ordered InAs0.8Sb0.2 (I-4m2) was studied in PET-OMAD-S+D3(BJ) (machine-learned potential), where its volume equals 29 Å³ per atom. Within GFN1-xTB (tight binding), B4N2PAs (R3m) (ε_[11-20] = +2.4%, uniaxial) is found to have a volume of 9 Å³ per atom. K4SiGeP4 (I222) was studied in GGA-PBEsol, where its volume equals 27 Å³ per atom. Mg2ZnCo2O5 (Imm2) was studied in HSE06, where its volume equals 12 Å³ per atom. zinc sulfide (ZnS) (P63mc) (2.5 GPa) was studied in GGA-PBEsol, where its volume equals 19 Å³ per atom. Experimentally, ZnS (16-layer polytype, P63mc) at ambient pressure has a volume of 19.78 Å³/atom (diffraction). Within PET-OMAD-S (machine-learned potential), In4BiN3 (P-43m) is found to have a volume of 20 Å³ per atom. Within r²SCAN, intermetallic InAu5Al (P4/mmm) is found to have a volume of 18 Å³ per atom. barium iron lead oxide (Ba3Fe2PbO9) (P-3m1) was studied in GGA-PBEsol (remark: not the ground state), where its volume equals 13 Å³ per atom. chalcopyrite-type CuPN2 (ε_[110] = +0.75%, uniaxial) was studied in r²SCAN, where its volume equals 10 Å³ per atom. 2H-Ge ((11-20)-plane biaxial strain: +2.4%) was studied in r²SCAN, where its volume equals 24 Å³ per atom. When unstrained Ge (Fd-3m) is measured, the volume is 22.64 Å³/atom (298 K, diffraction). Within GGA-PBEsol, GaAl4As4P (I-4m2) is found to have a volume of 22 Å³ per atom. Within GGA-PBEsol, matlockite-type PbFI is found to have a volume of 26 Å³ per atom. As measured, PbFI (P4/nmm) has a volume of 26.33 Å³/atom (293 K, diffraction). InGa3AsSb3 (Cm) was studied in GGA-PBEsol, where its volume equals 23 Å³ per atom. Within r²SCAN, cesium strontium lead selenide (Cs2SrPb2Se4) (C2/m) ((001)-plane biaxial strain: -0.5%) is found to have a volume of 37 Å³ per atom. ordered In0.25Ga0.75N (Pmm2) (8 GPa) was studied in r²SCAN, where its volume equals 12 Å³ per atom. Within r2SCAN+D3(BJ)-ATM, Zn2AlGa3O8 (R-3m) is found to have a volume of 10 Å³ per atom. lithium tantalum nitride (LiTaN2) (I-42d) was studied in vdW-DF-cx, where its volume equals 13 Å³ per atom. ordered Sc0.625Ga0.375N (Pmmm) was studied in GGA-PBEsol, where its volume equals 11 Å³ per atom. monoclinic CaC2-III was studied in LDA, where its volume equals 15 Å³ per atom. When CaC2 (P-1) is measured, the volume is 16.32 Å³/atom (diffraction). Within HSE06+D3(BJ), LaY3O4Br2I2 (I4mm) is found to have a volume of 21 Å³ per atom. strontium magnesium titanium oxide (SrMg2Ti2O7) (Imm2) (12 GPa) was studied in PET-OMat-S+D3(BJ) (machine-learned potential), where its volume equals 10 Å³ per atom. Within HISS, BeHgGeSe4 (I-4) is found to have a volume of 24 Å³ per atom. Na4Be4AsP3 (I4mm) (at 3 GPa) was studied in GGA-PBEsol, where its volume equals 15 Å³ per atom. B11 TiAg (P4/nmm) was studied in optB88-vdW, where its volume equals 17 Å³ per atom. Measurements on TiAg (P4/mmm) find a volume of 17.17 Å³/atom (diffraction). Within r²SCAN, HfSeH2 (R3m) is found to have a volume of 12 Å³ per atom. ordered SnS1.5Se0.5 (P-1) ((100)-plane biaxial strain: +1.6%) was studied in CHGNet 0.3.0+D3(BJ) (machine-learned potential), where its volume equals 23 Å³ per atom. Within SevenNet-l3i5 (machine-learned potential), lutetium nitride (Lu2N) (P-3m1) is found to have a volume of 19 Å³ per atom. KSi (P3m1) was studied in rev-vdW-DF2, where its volume equals 33 Å³ per atom. Measurements on KSi (P-43n) find a volume of 31.40 Å³/atom (293 K, diffraction). Within rVV10, ordered SiSe0.5S1.5 (P21) is found to have a volume of 24 Å³ per atom. Within r2SCAN+rVV10, intermetallic Ag3Pd (I4/mmm) is found to have a volume of 16 Å³ per atom. Within PET-OMAD-S (machine-learned potential), calcium sulfide (CaS3) (P-421m) is found to have a volume of 19 Å³ per atom. SrBiO3 (R-3) was studied in r²SCAN, where its volume equals 16 Å³ per atom. When SrBiO3 (P21/c) is measured, the volume is 15.38 Å³/atom (diffraction).